Simulation summary

Compound, Symmetry, Case, expt., Functional, Remark, Result
Ta2WVS8, Imm2, -, -, r2SCAN+rVV10, -, DOS near E_F (about ±0.4 eV) 0.514 states/eV per atom
CaIrO3, P6322, +1% biaxial strain in the (0001) plane, "unstrained CaIrO3 (Cmcm): volume = 11.29 Å³/atom (2 K, diffraction)", CHGNet 0.3.0 (machine-learned potential), -, atomic volume 14 Å³/atom
Hf3Sn, Pm-3n, -, -, r2SCAN+SOC, -, DOS near E_F (about ±0.2 eV) 1.108 states/eV per atom
MgZrRuRh, P-42m, -, -, MACE-MPA-0 (machine-learned potential), -, atomic volume 16 Å³/atom
PbFCl-type lanthanum sulfofluoride, -, -, -, GGA-PBEsol, without LO-TO splitting, highest-frequency Γ mode without LO–TO splitting 334 cm⁻¹
Cu2SiS2Se, Imm2, -, -, WC, -, calculated E_g 0.2 eV
Sc3InAl2N6, Amm2, "+2.4% uniaxial strain along [010], other dimensions held", -, SOGGA, -, calculated lowest direct bandgap 0.705 eV
L12-ordered CoPt3, -, "+1.5% uniaxial strain along [110], other dimensions held", -, MACE-MPA-0 (machine-learned potential), -, strain energy 3.800 meV/atom; σ_uniaxial (tensile > 0) 5.343 GPa
D022 niobium trialuminide, -, +0.75% shear strain between [100] and [001], -, HSE06 hybrid DFT, -, DOS near E_F (about ±0.2 eV) 0.118 states/eV per atom; strain energy 0.317 meV/atom; τ 0.863 GPa
elemental sulfur (S), P2_1/c, at 6 GPa, S (Fddd) at ambient pressure: volume = 25.78 Å³/atom (diffraction), rev-vdW-DF2, -, atomic volume 20 Å³/atom
Zr2Ag2Mg3Sn, Fmmm, -, -, vdW-DF-cx, doubtful: it includes the strain energy of another functional's geometry, E_form -0.2 eV/atom
tetragonal calcium titanium trioxide, I4/mcm, +0.75% shear strain between [100] and [001], "unstrained CaTiO3 (perovskite, Pnma): refractive index = 2.34 (at 589 nm)", HSE06+BSE, -, lowest direct exciton binding energy 0.488 eV; BSE refractive index at 589 nm 2.473
CsRbMgH4, Cmcm, -, -, r2SCAN0, -, calculated lowest direct bandgap 5.354 eV
β-niobium hemicarbide, -, -1% uniaxial strain along [11-20], "unstrained Nb2C (Fe2N type, P63/mmc): density = 7800 kg/m³; unstrained Nb2C (hexagonal, P-31m): a = 5.417, c = 4.972 Å", r2SCAN meta-GGA, -, c lattice constant 4.958 Å; crystal density 7.836 g cm⁻³; average distance from each atom to its closest neighbor 2.178 Å; distance from niobium to the closest atom in its first coordination shell 2.174 Å; longest Nb bond length in the first coordination shell 2.212 Å; ⟨ε_⊥⟩ 0.300 %
C14H18Br2N2Pd, P-1, at 4 GPa, -, HSE06+D3(BJ), -, calculated E_g 3.8 eV
FePt2Ag, P4/mmm, -, -, EAM (force field), -, bulk modulus B_0 177 GPa